According to r2SCAN+rVV10, ordered PbS0.25Se0.75 (space group Imma, orthorhombic) has a computed smallest direct gap of 0.440 eV.

According to GW (G0W0@PBE), orthorhombic perovskite BaTiO3 (+2.4% biaxial strain parallel to (001), zero out-of-plane strain) has a computed smallest direct gap of 4.315 eV. Experiment gives unstrained BaTiO3 (tetragonal, P4mm) a smallest direct gap of 3.13 eV (single crystal, 298 K, from k^2 extrapolation, optical absorption edge).

According to B3LYP, ordered SnSe0.5Te0.5 (space group R-3m, rhombohedral) (constrained to the Pb2SeTe lattice) has a computed smallest direct gap of 0.881 eV.

At the r2SCAN+D3(BJ) level, wurtzite AlSb (biaxial ε_∥ = -2.4%, (0001) plane) shows a computed smallest direct gap of 1.698 eV. Measurements on AlSb (F-43m) find a smallest direct gap of 2.22 eV (single crystal, 300 K, p-type, electroreflectance).

At the LAK level, ordered Sn0.25Ge0.75S0.5Se0.5 (space group Imm2, orthorhombic) shows a computed smallest direct gap of 0.731 eV.

According to PBE0@PBE, ordered In0.125Ga0.875Te0.375Se0.625 (space group P3m1, trigonal) (shear strain of +3.38% between the [11-20] and [0001] directions) has a computed smallest direct gap of 1.434 eV.

According to LAK, Li4YTaO6 (space group C2, monoclinic) has a computed smallest direct gap of 4.769 eV.

According to HSE06+D3(BJ), B-Nb2O5 (space group C2/c) has a computed smallest direct gap of 4.199 eV. Experiment gives Nb2O5 (orthorhombic, Pbam) a band gap of 3.5 eV.

At the GFN1-xTB (tight binding) level, ordered Si2.5Ge0.5N4 (space group Pm, monoclinic) (biaxial ε_∥ = -2.4%, (100) plane) shows a computed smallest direct gap of 4.279 eV.

According to GW (G0W0@PBE), wurtzite GaN (shear strain of +5.4% between the [0001] and [11-20] directions) has a computed smallest direct gap of 2.595 eV. Measurements on unstrained GaN (2H, P63mc) find a band gap of 3.39 eV (300 K).

At the PBE0@PBE level, a sheet of BiSb3S6 (+2% uniaxial strain in its plane, at right angles to a shortest lattice vector, other dimensions held) shows a computed smallest direct gap of 2.977 eV.

At the HSE06@PBE level, Ta2O5 (space group Cmmm, orthorhombic) (biaxial ε_∥ = +1.6%, (001) plane) shows a computed smallest direct gap of 4.620 eV. In the lab, unstrained Ta2O5 (Amm2) shows a band gap of 4.0 eV (powder, diffuse reflectance).

At the rSCAN level, AgAlSeTe (space group Cc, monoclinic) (biaxial ε_∥ = -2.4%, (001) plane) shows a computed smallest direct gap of 1.531 eV.

According to r2SCAN+D4, a freestanding sheet of BiSbSe3 (both in-plane lattice constants changed by +0.75%) has a computed smallest direct gap of 1.256 eV.

According to HSE06@PBE, Ge2Si (space group Imma, orthorhombic) (shear strain of +1.5% between the [001] and [100] directions) has a computed smallest direct gap of 0.933 eV.

At the HSE06 hybrid DFT level, SrZrO3 (space group R3m, rhombohedral) shows a computed smallest direct gap of 5.452 eV.

At the PBE+D3(BJ) level, ordered Ga0.5Al0.5N (space group P3m1, trigonal) (biaxial ε_∥ = -3%, (0001) plane) shows a computed smallest direct gap of 2.459 eV.

According to HSE06 hybrid DFT, a freestanding sheet of ordered W0.5Mo0.5S0.5Te1.5 has a computed smallest direct gap of 1.758 eV.

According to HSE06@PBE, AlNbO4 (space group P-4m2, tetragonal) has a computed smallest direct gap of 4.323 eV.

According to PBE0@PBE, NaBiHf2O6 (space group P4/mmm, tetragonal) has a computed smallest direct gap of 4.830 eV.

According to DFT (PBEsol), SnSiO4 (space group F222) has a computed smallest direct gap of 2.525 eV.

According to GW (G0W0@PBE), t-HfO2 has a computed smallest direct gap of 6.421 eV. As measured, HfO2 (monoclinic, P21/c) has a smallest direct gap of 5.61 eV (powder, 300 K, diffuse reflectance).

According to GW (G0W0@PBE), ordered GaP0.5Sb0.5 (space group P-4m2, tetragonal) has a computed smallest direct gap of 0.607 eV.

At the DFT (PBE) level, SnPN3 (space group Amm2, orthorhombic) shows a computed smallest direct gap of 1.571 eV.